Simulation summary

Pt2AuZn6 intermetallic (C2/m), (0 1 0) face, 5.7 Å thick film; HSE06; theoretical band gap: 0.00 eV
P2S5 (C2/c); r2SCAN0; theoretical widest gap near the Fermi level: 3.408 eV; theoretical gap between filled and empty levels: 3.408 eV
CrPt2Pd (P4/mmm), Ni substituting for Cr, 1 in 8; SevenNet-0 (machine-learned potential); substitution energy: 0.52 eV
silver tetrachloroaurate (C2/c), ultrathin sheet, 1-layer slab; HISS+SOC; theoretical band gap: 3.09 eV
Ba2Au4AgGa3 (P-4m2), Al substituting for Ga (4-fold site), 1 in 12; PBEsol; density of states within about 0.4 eV of the Fermi level: 0.489 states/eV per atom
Ti3Cr2C2N3 (R-3m), neutral Ti vacancy (next to 3 C and 3 N), 40-atom cell; OFR2; density of states within about 0.4 eV of the Fermi level: 0.432 states/eV per atom; spin polarisation near the Fermi level: 40.98 %; net spin moment of the cell: 18.29 μB; largest spin moment on one atom: 2.402 μB
In4Se3S (Pm), sheet, 2 layers; r2SCAN+rVV10; theoretical smallest direct gap: 1.567 eV
Ag2Cu4FO7 (C2), distant pair; HSE06 (remark: doubtful: it includes the strain energy of another functional's geometry); interaction energy of the pair (negative for attraction): -0.276 eV
HfZrNi2Au intermetallic (Cmmm); PBEsol; density of states within about 0.4 eV of the Fermi level: 0.651 states/eV per atom; energy of mixing from Hf2Ni2Au and Zr2Ni2Au in the P4/mbm structure: 1.167 meV/atom
zinc-blende CdS (F-43m), Pt substituting for Cd, 1 in 16; HSE06; theoretical widest gap near the Fermi level: 0.523 eV; theoretical gap between filled and empty levels: 0.310 eV; net spin moment of the cell: 2 μB; largest spin moment on one atom: 1.040 μB [expt.: undoped CdS (sphalerite, F-43m): band gap 2.42 eV (298 K)]
stannous selenide (P2_1/m), ultrathin sheet, 1-layer slab; rVV10 (remark: doubtful: the cells may differ in a second way, such as a distortion that only some of them made, so their differences needn't come from the stated change); ionization potential: 4.44 eV [expt.: SnSe (orthorhombic (GeS-type, Pnma)): ionisation energy 4.92 eV ((100) face, XPS secondary cut-off)]
Bi2SSb2Te5 (Cm), ultrathin sheet, 2-layer; SevenNet-l3i5+D3(BJ) (machine-learned potential); cleavage energy: 0.42 J/m²
Tl2PtCl5Br (I4mm), (100) surface, 10.4 Å film; LDA (remark: doubtful: it includes the strain energy of another functional's geometry); surface energy: 0.17 J/m²
KInP (potassium indium phosphide) (C2/m), Sr dopant on a K site, 1 in every 12 substituted; PBEsol; theoretical widest gap near the Fermi level: 0.499 eV; theoretical gap between filled and empty levels: 0.000 eV
RuIr3Co intermetallic (C2/m), (1 0 0) face, 9.7 Å thick film; PBEsol; mean distance to the nearest neighbour: 2.537 Å; distance between the film's outermost nuclei: 8.729 Å; shortest distance between two atoms: 2.506 Å
Sc3Mo4 (I4/mmm), (100) surface, 4.8 Å film; HSE06; density of states within about 0.2 eV of the Fermi level: 1.038 states/eV per atom
(1 1 0) AlCu2Mn Heusler alloy surface, 6.2 Å thick film; HSE06; work function: 4.55 eV
YUO4 (yttrium uranium oxide) (I4_1/amd), Pa dopant on a U site, 1 in every 4 substituted; TM; net spin moment of the cell: 3 μB; largest spin moment on one atom: 1.107 μB
Hf3Ge2 (hafnium germanide) (P4/mbm), Au dopant on a Ge site, 1 in every 12 substituted; r²SCAN; lattice constant a: 7.151 Å; lattice constant c: 3.695 Å; mean distance from the doped site to its 9 nearest neighbours: 2.826 Å; change in volume per atom: 0.779 %
silicon(IV) oxide (P1); mTASK (remark: doubtful); hole mass (harmonic mean over directions): 4.371 m_e
Au2Bi2InSb, slab model of the (11-20) surface, approximately 9 Å thick, indexed in the unit cell of the ordered structure; PBEsol; work function: 4.30 eV
BaCrS2 (barium chromium sulfide) (P4/nmm); HISS; theoretical widest gap near the Fermi level: 2.740 eV; theoretical gap between filled and empty levels: 2.740 eV; largest spin moment on one atom: 3.533 μB
GeSi5Sn6 (P3m1), neutral Sn-site vacancy (site 3 of 6), supercell of 36 atoms; HSE06 (remark: doubtful: the moment doesn't fit the electron count, so bands are partly filled on this k-mesh); theoretical gap between filled and empty levels: 0.000 eV; net spin moment of the cell: 1.486 μB; largest spin moment on one atom: 0.108 μB
SrCu2O3 (strontium copper oxide) (Cmmm), P dopant on an O site (6-fold site), 1 in every 18 substituted; MACE-MPA-0 (machine-learned potential); substitution energy: 4.73 eV